Calculated properties

Calculations on BaFe2P2O8 (P-1) with r²SCAN yield a theoretical energy band gap of 0.2 eV. In experiments on BaFe2P2O8 (R-3), the optical gap is 1.5 eV (optical spectroscopy).
With HSE, we obtain for monoclinic Sn3ZrSe7S (#8) a theoretical energy band gap of 0.9 eV.
With HSE, we obtain for a (11-20) film of AlSb (about 11 Å thick, with As for the outermost Sb) a theoretical energy band gap of 1.9 eV.
Calculations on tetragonal PtPd(100) (#129) (8.2 Å film) with LDA yield a theoretical energy band gap of 0.0 eV.
With vdW-DF-C09, we obtain for cubic SnAuLu(110) (#216) (7.1 Å film) a theoretical energy band gap of 0.0 eV.
With HSE06@PBE, we obtain for a thin (110)-oriented layer of cadmium(II) telluride (CdTe) (about 9 Å thick, with S for the outermost Te) a theoretical energy band gap of 1.7 eV.
Calculations on a thin (110)-oriented layer of magnesium monoxide (MgO) (about 12 Å thick) with HSE06@PBE yield a theoretical energy band gap of 3.7 eV.
With PBE+D3(BJ), we obtain for tetragonal CuSr2O2I2 (#139) a theoretical energy band gap of 0.0 eV.
Calculations on orthorhombic Sn2TiZr (#31) with GGA-PBEsol yield a theoretical energy band gap of 0.0 eV.
With HSE, we obtain for orthorhombic Cs4Ag2SbBi (#38) a theoretical energy band gap of 1.5 eV.
With LAK, we obtain for monoclinic SnGe2O6(001) (#15) (7.9 Å film) a theoretical energy band gap of 1.7 eV.
With HSE06@PBE, we obtain for the (110) surface of zinc-blende SiGe (F-43m) (21.8 Å film, hydrogen-capped) a theoretical energy band gap of 1.4 eV. As measured, Si0.5Ge0.5 (alloy, amorphous) has an optical gap of 1.43 eV (film, hydrogenated a-Si,Ge:H, about 50 at.% Ge, magnetron sputtered, Tauc plot).
Calculations on a two-dimensional crystal of hexagonal GaInSe2 (#186) (3 layers) with r²SCAN+D3(BJ) yield a theoretical energy band gap of 1.1 eV.
Calculations on GeHfSiO6 (P2) with PBE0 yield a theoretical energy band gap of 6.8 eV.
With GGA-PBE, we obtain for orthorhombic NbY2LaO7 (#63) a theoretical energy band gap of 3.0 eV.
Calculations on monoclinic AlGa3SbPAs2 (#6) with HSE06@PBE yield a theoretical energy band gap of 1.1 eV.
Calculations on rhombohedral ZnHgSSe (#160) with HSE yield a theoretical energy band gap of 1.1 eV.
Calculations on the (0001) surface of α-Ga2O3 (R-3c) (6.7 Å film) with PBE0@PBE yield a theoretical energy band gap of 5.7 eV. Experiment gives bulk Ga2O3 (α, corundum, R-3c) a band gap of 5.1 eV.
With r²SCAN+D3(BJ), we obtain for a sheet of W2S3Se (Pm) (1 layer) a theoretical energy band gap of 1.9 eV.
Calculations on triclinic Ca8P2SbAsI4 (#2) with LAK yield a theoretical energy band gap of 1.8 eV.
Calculations on the (110) surface of tetragonal lithium gallium disulfide (LiGaS2) (#122) (4.0 Å film) with HSE06@PBE yield a theoretical energy band gap of 4.1 eV. As measured, bulk LiGaS2 (orthorhombic Pna21) has a band gap of 4.15 eV (single crystal, optical absorption).
With mBJ, we obtain for Sn3SiO8 (Immm) a theoretical energy band gap of 3.3 eV.
Calculations on Cd2Cl3Br (P3m1) with HSE06@PBE yield a theoretical energy band gap of 4.0 eV.
With r²SCAN, we obtain for the (010) surface of Ga3AlN2P2 (Cm) (8.8 Å film) a theoretical energy band gap of 1.7 eV.
Calculations on triclinic SbI3Cl8 (#2) with PBE0 yield a theoretical energy band gap of 2.7 eV.
Calculations on a (110) film of Mg2Si (about 11 Å thick, with Pb for the outermost Mg) with PW91 yield a theoretical energy band gap of 0.0 eV.
With GGA-PBEsol, we obtain for monoclinic Co8Nb3 (#12) a theoretical energy band gap of 0.0 eV.
Calculations on tetragonal hafnium(IV) sulfide (HfS2) (#122) with GGA-PBE yield a theoretical energy band gap of 2.5 eV. Measurements on HfS2 (P-3m1) find a band gap of 1.96 eV (indirect).
Calculations on tetragonal WNi (#123) with GGA-PBEsol yield a theoretical energy band gap of 0.0 eV.
Calculations on rhombohedral PbAs2Se2Te2 (#166) with LDA (remark: doubtful: the gap is so narrow that the bands may be crossed or inverted) yield a theoretical energy band gap of 0.1 eV.
With HSE, we obtain for CsCl-type caesium iodide(110) (#221) (9.9 Å film) a theoretical energy band gap of 4.2 eV. As measured, bulk CsI (Pm-3m) has a band gap of 6.14 eV (9 K, three-photon spectroscopy).
With HSE06@PBE, we obtain for the (001) surface of tetragonal hafnium germanate (HfGeO4) (#88) (10.6 Å film) a theoretical energy band gap of 5.4 eV.